Calculated properties

Q: What does PBE give for Tl2PbSnICl5 [#47]?
A: The calculated bandgap is 1.05 eV.

Q: What does LAK give for GeBi2In2Se7 [#164]?
A: The calculated bandgap is 0.36 eV.

Task: estimate the HSE06 result for phosphorus triiodide [#148] (-1% axial strain in the [1-100] direction).
Answer: calculated bandgap 2.66 eV

Q: What does HSE06 give for ordered PbS0.5Se0.5 [#99]?
A: The calculated bandgap is 0.64 eV.
Measurements on PbS0.5Se0.5 (alloy, Fm-3m) find a band gap of 0.33 eV (300 K).

Q: What does PBE+D3(BJ) give for tin tetrachloride [#13]?
A: The calculated bandgap is 2.33 eV.

Task: estimate the PW91 result for pyrite-type platinum dibismuthide.
Answer: calculated bandgap 0.00 eV
Experiment gives it a band gap of 0 eV (a metal, no gap).

Q: What does LDA give for B2NAs [#187]?
A: The calculated bandgap is 0.39 eV.

Q: What does HSE03 give for LaPbAlZrO6 [F-43m] (on the lattice of LaPbAlTiO6)?
A: The calculated bandgap is 4.40 eV.

Q: What does LDA give for ordered In0.25Ga0.25Al0.5Sb0.25As0.75 [#6] (3 GPa)?
A: The calculated bandgap is 0.00 eV.

Q: What does LDA give for Pb5SSe4 [R3m]?
A: The calculated bandgap is 0.33 eV.

Task: estimate the mBJ result for KYS2 [#166] (+1.5% axial strain in the [1-100] direction).
Answer: calculated bandgap 3.42 eV
When KYS2 (R-3m) is measured, the band gap is 4.01 eV (doped, band edge in photoluminescence excitation).

Q: What does LDA give for BiSbS3 [#160]?
A: The calculated bandgap is 0.27 eV.

Task: estimate the WC result for lanthanum scandate [#156] (3 GPa).
Answer: calculated bandgap 3.58 eV
Experimentally, LaScO3 (Pnma) at ambient pressure has a band gap of 6.0 eV (onset of optical conductivity).

Task: estimate the GW (G0W0 from PBE) result for calcium zirconate [#221] (in the CaTiO3 lattice).
Answer: calculated bandgap 5.36 eV

Q: What does GW (G0W0 from PBE) give for aluminum phosphide [#216] (in the AlAs lattice)?
A: The calculated bandgap is 2.52 eV.
As measured, unstrained AlP (F-43m) has a band gap of 2.45 eV (300 K, indirect).

Task: estimate the HSE06 result for marcasite FeS2 [Pnnm] (+2% biaxial strain in the (001) plane).
Answer: calculated bandgap 2.03 eV

Task: estimate the PBEsol+D3(BJ) result for AlB5As6 [#187].
Answer: calculated bandgap 0.00 eV

Q: What does PBE give for ordered Cd0.4Zn0.6S [#160]?
A: The calculated bandgap is 1.30 eV.

Task: estimate the rVV10 result for TaWS2Se2 [P3m1] (+0.75% biaxial strain in the (0001) plane).
Answer: calculated bandgap 0.00 eV

Q: What does r2SCAN give for a sheet of In5GaSe6?
A: The calculated bandgap is 1.89 eV.

Q: What does PBE give for HfZrTi2N4 [Cmmm]?
A: The calculated bandgap is 0.00 eV.

Task: estimate the PBE result for cubic SrTiO3 [Pm-3m] (at 4 GPa).
Answer: calculated bandgap 1.94 eV
In experiments on SrTiO3 (Pm-3m) at ambient pressure, the band gap is 3.2 eV (powder, photoelectrochemical photocurrent spectrum).

Q: What does rVV10 give for HfPdTe4 [#10]?
A: The calculated bandgap is 0.00 eV.

Task: estimate the HSE06@PBE result for CdSSe4 [Pmn21] (+0.8% uniaxial strain along [100]).
Answer: calculated bandgap 1.34 eV